With mBJ, we obtain for dicalcium silicate (Ca<sub>2</sub>SiO<sub>4</sub>) (Pbam) a calculated smallest direct gap of 5.695 eV.

Calculations on TiZr<sub>2</sub>S<sub>2</sub>Se<sub>4</sub> (P3m1) with revTPSS (remark: doubtful: the gap is so narrow that the bands may be crossed or inverted) yield a calculated smallest direct gap of 0.136 eV.

Calculations on CdSiN<sub>2</sub> (I-42d) (biaxial ε<sub>∥</sub> = -0.75%, (001) plane) with PBE0 yield a calculated smallest direct gap of 4.366 eV.

Calculations on K<sub>3</sub>FrBr<sub>4</sub> (Cmmm) with r²SCAN yield a calculated smallest direct gap of 4.676 eV.

With HSE03, we obtain for Al<sub>2</sub>InP<sub>2</sub>As (I-4m2) (biaxial ε<sub>∥</sub> = -4.5%, (110) plane) a calculated smallest direct gap of 1.957 eV, an energy relative to the unstrained cell of 37.10 meV/atom and a mean in-plane stress, positive in tension of -6.014 GPa.

Calculations on AgScSe<sub>2</sub> (C2/m) (fixed ScAgS<sub>2</sub> cell) with HSE06 yield a calculated smallest direct gap of 1.879 eV.

With HSE06, we obtain for Tl<sub>2</sub>YScTe<sub>3</sub>S (Pm) a calculated smallest direct gap of 1.355 eV.

With evGW@r2SCAN, we obtain for Cu<sub>2</sub>AgPS<sub>4</sub> (Pmn2<sub>1</sub>) (uniaxial strain ∥ [010]: +2.4%, transverse dimensions constant) a calculated smallest direct gap of 2.204 eV.

With DSH, we obtain for Al<sub>2</sub>Au<sub>2</sub>SSe<sub>3</sub> (C2) a calculated smallest direct gap of 3.511 eV.

With PBEsol, we obtain for Li<sub>2</sub>KSb (R-3m) a calculated smallest direct gap of 0.644 eV.

Calculations on S (P3221) (-0.75% uniaxial strain along [0001]) with r2SCAN+D3(BJ) yield a calculated smallest direct gap of 2.407 eV.

Calculations on Mg<sub>2</sub>Cs<sub>2</sub>Si<sub>2</sub>O<sub>7</sub> (P-31m) with HSE06 yield a calculated smallest direct gap of 6.100 eV.

Calculations on CdPtF<sub>6</sub> (R-3) with revM11 yield a calculated smallest direct gap of 10.54 eV.

With LDA, we obtain for AlPtHfLi (F-43m) a calculated smallest direct gap of 1.950 eV.

With sX-LDA, we obtain for AlSiCN (P3m1) a calculated smallest direct gap of 4.854 eV.

Calculations on 4H-SiC (P63mc) (-1.2% biaxial strain in the (0001) plane) with DD-RSH-CAM yield a calculated smallest direct gap of 4.609 eV. Measurements on unstrained SiC (cubic, F-43m) find a smallest direct gap of 6.0 eV (300 K).

With HSE06, we obtain for Mg<sub>5</sub>S<sub>4</sub>Te (I-4m2) (biaxial ε<sub>∥</sub> = +2.25%, (001) plane) a calculated smallest direct gap of 2.976 eV, an energy relative to the unstrained cell of 3.325 meV/atom and a mean in-plane stress, positive in tension of 0.944 GPa.

Calculations on alpha-vanadium(V) oxide (under +0.75% shear between [010] and [100]) with TASK yield a calculated smallest direct gap of 2.781 eV. When unstrained V2O5 (Pmmn) is measured, the smallest direct gap is 2.3 eV (powder, diffuse reflectance).

With B3LYP, we obtain for LuBaO<sub>6</sub>Cl (P312) a calculated smallest direct gap of 3.279 eV.

With HSE06, we obtain for SnSi<sub>3</sub> (P-3m1) (at 1.5 gigapascals) a calculated smallest direct gap of 0.672 eV.

With HSE06, we obtain for 3R-CuYO<sub>2</sub> (under +1.5% shear between [11-20] and [1-100]) a calculated smallest direct gap of 4.054 eV.

Calculations on anticotunnite lithium oxide with HSE06 yield a calculated smallest direct gap of 7.434 eV.

Calculations on Cu2MgSiO4 (C2/m) with HSE06 yield a calculated smallest direct gap of 3.153 eV.

Calculations on In<sub>3</sub>P<sub>2</sub>Sb (Imm2) with r²SCAN yield a calculated smallest direct gap of 0.317 eV.